{"compound": "In2Ga2P2SbAs", "space_group": "P1, No. 1", "method": "PBE0", "theoretical bandgap [eV]": 1.32}
{"compound": "In2SeS", "space_group": "P3m1, No. 156", "system": "at p = 1.5 GPa", "method": "PBE0@PBE", "theoretical bandgap [eV]": 1.88}
{"compound": "InAlN2", "space_group": "P3m1, No. 156", "system": "with the lattice vectors of InGaN2", "method": "GW (G₀W₀@PBE)", "theoretical bandgap [eV]": 1.22, "observed": "Al0.5In0.5N (alloy, wurtzite, P63mc): optical gap 2.56 eV (film, sputtered on sapphire, degenerate n-type 10^20-10^21 cm-3, Burstein-Moss shifted)"}
{"compound": "wurtzite GaAs", "space_group": "P63mc", "method": "PBEsol+D3", "theoretical bandgap [eV]": 0.50, "observed": "GaAs (sphalerite, F-43m): band gap 1.42 eV (298 K)"}
{"compound": "ZrNF", "space_group": "F-43m, No. 216", "system": "uniaxial strain ε = -0.5% along [001]", "method": "HSE06@PBE", "theoretical bandgap [eV]": 4.90}
{"compound": "matlockite-type BaFCl", "space_group": "P4/nmm, No. 129", "system": "at p = 3 GPa", "method": "r2SCAN", "theoretical bandgap [eV]": 5.86}
{"compound": "NbC", "space_group": "P-6m2, No. 187", "system": "with the lattice vectors of NbN", "method": "TPSS", "theoretical bandgap [eV]": 0.00, "observed": "unstrained NbC (NaCl type, Fm-3m): band gap 0 eV (a metal, no gap)"}
{"compound": "In2PN", "space_group": "P-4m2, No. 115", "method": "HSE06", "theoretical bandgap [eV]": 0.00}
{"compound": "RuIn3", "space_group": "P4_2/mnm, No. 136", "method": "revPBE", "theoretical bandgap [eV]": 0.26}
{"compound": "MnPTe3", "space_group": "C2, No. 5", "method": "LDA+U", "theoretical bandgap [eV]": 0.00}
{"compound": "alpha-PbF2", "space_group": "Pnma, No. 62", "system": "biaxial ε_∥ = +2.4%, (001) plane", "method": "PBE0@PBE", "theoretical bandgap [eV]": 6.31, "observed": "unstrained PbF2 (Fm-3m): band gap 5.84 eV (298 K, reflectance)"}
{"compound": "LuBiAl2O6", "space_group": "Fm-3m", "method": "PBE", "theoretical bandgap [eV]": 2.04}
{"compound": "Li2LuCl5", "space_group": "I4/m, No. 87", "system": "uniaxial strain ε = -0.75% along [110]", "method": "WC", "theoretical bandgap [eV]": 4.50}
{"compound": "InTe", "space_group": "C2/m, No. 12", "system": "biaxial ε_∥ = -3%, (001) plane", "method": "HSE06@PBE", "remark": "doubtful: the step to a band edge, which was taken from another method's bands, may not hold here", "theoretical bandgap [eV]": 0.56, "observed": "unstrained InTe (I4/mcm): band gap 0.22 eV (polycrystal, optical absorption)"}
{"compound": "WHfS4", "system": "sheet", "method": "PW91", "theoretical bandgap [eV]": 0.00}
{"compound": "Ba4SrZr5O15", "space_group": "Cmmm, No. 65", "method": "HSE06@PBE", "theoretical bandgap [eV]": 5.02}